We ran PBEsol on neutral Zr on the Hf site (site 2 of 2) in hafnium zirconium titanium oxide Hf2ZrTiO8 (P2) (simulation box of 36 atoms) and found that its mean radial shift ⟨Δr⟩ of the defect's first neighbours (negative if inward) is 0.016 angstrom and its maximum host-atom displacement is 0.025 angstrom.

We ran SevenNet-l3i5 (machine-learned potential) on the (001) surface of ZnWO4 (P2/c) (10.0 Å film) and found that its surface energy σ is 0.91 J m⁻².

We ran r2SCAN on neutral interstitial In in indium gallium antimonide InGa3Sb4 (P-43m) (32-site supercell, all Δμ = 0 relative to the elemental phases) (remark: doubtful) and found that its formation energy E_f is 2.01 eV.

When neutral Mo on the Ti site in MoS2Se2Ti (P-6m2) (24-site supercell, all Δμ = 0 relative to the elemental phases) is calculated with r2SCAN (remark: doubtful: it includes the strain energy of another functional's geometry), the formation energy E_f is 1.88 eV.

We ran HSE06 on a (110)-oriented surface of chalcopyrite copper indium diselenide (slab thickness = 8.2 Å) and found that its calculated smallest direct gap is 1.567 eV. When bulk CuInSe2 (chalcopyrite, I-42d) is measured, the band gap is 1.05 eV.

We ran SevenNet-l3i5 (machine-learned potential) on O substituting for N (site 3 of 3) in Sc5InN6 (P-3m1) (1 in 18) and found that its substitutional energy is -2.91 eV.

When a 2D sheet of zirconium tin platinum selenide Zr2SnPtSe8 is calculated with PBE, the E_vac − E_CBM is 5.03 eV.

We ran r2SCAN+rVV10 on a 2D sheet of β-zirconium diiodide (2L) and found that its average nearest-neighbor distance ⟨d_NN⟩ is 2.938 angstrom, its thickness between the outermost atoms is 11.96 angstrom and its mean spacing of neighbouring layers is 7.548 angstrom.

We ran r2SCAN+rVV10 on a 2D sheet of 2H-tungsten disulfide (5L) and found that its E_vac − E_CBM is 4.14 eV. Measurements on WS2 (R3m) find an electron affinity of 3.62 eV (film, 1 layer, inverse photoemission with UPS).

When a substitutional P impurity at the Si site (site 8 of 10) in GeSi5Sn2 (Cm) (substituted fraction x = 1/30) is calculated with LDA, the calculated electronic gap between occupied and empty levels is 0.000 eV.

We ran PBEsol+D3(BJ) on AsI2KSr2 (P-6m2) and found that its calculated smallest direct gap is 1.158 eV.

We ran r2SCAN on a (001)-oriented surface of rock-salt yttrium arsenide (Fm-3m) (slab thickness = 8.7 Å) and found that its WF is 3.86 eV.

When a (11-20)-oriented surface of Al2NP (R3m) (slab thickness = 6.9 Å) is calculated with PBE, the ionization energy is 5.38 eV.

When Bi2Ga4PSb (I-42m) is calculated with PBEsol, the lattice parameter a is 6.031 angstrom, the c lattice constant is 12.12 angstrom, the volumetric mass density is 6.403 g/cm3, the average nearest-neighbor distance ⟨d_NN⟩ is 2.510 angstrom and the average distance from Ga to its 4 nearest neighbors is 2.621 angstrom.

When F substituting for O in β-TaNO (P21/c) (1 in 8) is calculated with r2SCAN, the lattice parameter a is 4.991 angstrom, the length of lattice vector b is 5.049 angstrom, the c lattice constant is 5.213 angstrom, the average nearest-neighbor distance at the 3-coordinate dopant site is 2.187 angstrom and the ΔV/V (per-atom volumes) is 0.578 %.

When digallium pentatelluride (I4/m) is calculated with HSE06, the calculated band gap E_g is 1.35 eV. In the lab, Ga2Te5 (I4/m) shows a smallest direct gap of 1.36 eV (film, optical absorption corrected for scattering).